Computed values

ordered In0.5Al0.5Cl3 (No. 5), +1% uniaxial strain along [100]
functional: PET-MAD-S 1.6+D3(BJ) (machine-learned potential)
volume: 24 Å^3/atom

TiWCu2Rh2 (Imm2)
functional: DFT (r2SCAN)
volume: 14 Å^3/atom

WTiMo2Te8 (No. 44), -1.2% uniaxial strain along [010]
functional: r2SCAN+rVV10
volume: 26 Å^3/atom

La2HfRh4Ge3 (No. 115), +2% biaxial strain in the (100) plane
functional: DFT-PBEsol
volume: 19 Å^3/atom

NaAgZnSnS4 (No. 82), +3% biaxial strain in the (100) plane
functional: hybrid DFT (HSE06)
volume: 24 Å^3/atom

Sc2In3Ga2N7 (I4mm)
functional: DFT (r2SCAN)
volume: 12 Å^3/atom

β-oxygen
functional: DFT (LDA)
volume: 15 Å^3/atom

LuFeC2 (No. 129)
functional: PET-OMat-S (machine-learned potential)
volume: 11 Å^3/atom

krypton (No. 194), at 0.5 GPa
functional: rVV10
volume: 39 Å^3/atom

V3Nb3Ge2Si (No. 189), no spin
functional: DFT-PBEsol
volume: 15 Å^3/atom

TaIr3Al2 (P4/mmm), at 5 GPa
functional: DFT-PBEsol
volume: 14 Å^3/atom

HfAsO4F (No. 12)
functional: hybrid DFT (HSE06)
volume: 13 Å^3/atom

Sn3Si2 (R-3m)
functional: GFN1-xTB (tight binding)
volume: 29 Å^3/atom

PtPd2Tl (P4/mmm)
functional: rMS-RPBEl
volume: 16 Å^3/atom

Ge5MgSe4Te2 (No. 25)
functional: DFT-PBEsol
volume: 23 Å^3/atom

ScBiS3 (No. 161)
functional: PET-OMAD-S (machine-learned potential)
volume: 23 Å^3/atom

Y6Al3O2 (I4/mmm)
functional: SevenNet-l3i5 (machine-learned potential)
volume: 24 Å^3/atom

ordered Pt2AgIn0.5Ga0.5 (No. 123)
functional: PET-MAD-S 1.6 (machine-learned potential)
volume: 16 Å^3/atom

Al3P2As (C2/m), C2/m order
functional: GFN1-xTB (tight binding)
volume: 17 Å^3/atom

LiGaSTe (Cc)
functional: DFT (r2SCAN)
volume: 25 Å^3/atom

SrAg2Pt (No. 63)
functional: hybrid DFT (HSE06)
volume: 23 Å^3/atom

rock salt silicon carbide
functional: DFT-PBEsol
volume: 8 Å^3/atom
expt.: SiC (R3m): volume = 10.36 Å³/atom (diffraction)

RhMnNi2Se8 (No. 12), at 2 GPa
functional: rVV10
remark: not the ground state
volume: 19 Å^3/atom

MnOsSi2 (P21), at 6 GPa
functional: PET-OMat-S (machine-learned potential)
volume: 12 Å^3/atom

InGa6As5Bi2 (No. 44), +1.5% biaxial strain in the (001) plane
functional: DFT-PBEsol
volume: 26 Å^3/atom

InGaS3 (No. 169), -1% biaxial strain in the (0001) plane
functional: DFT-PBEsol
volume: 23 Å^3/atom

Hf4AlC3 (No. 194)
functional: DFT-PBEsol
volume: 14 Å^3/atom

Co4Cu3Ni (No. 71)
functional: EAM (force field)
volume: 11 Å^3/atom

NiPd5Si3 (No. 119), -1% uniaxial strain along [100]
functional: SevenNet-l3i5 (machine-learned potential)
volume: 15 Å^3/atom

SrAg2Ga3 (No. 191)
functional: PBEsol+D3(BJ)
volume: 19 Å^3/atom

Co4CuIn (No. 216)
functional: DFT-PBEsol
volume: 12 Å^3/atom

Y4Ga3Sn (No. 25)
functional: PET-OMat-S (machine-learned potential)
volume: 25 Å^3/atom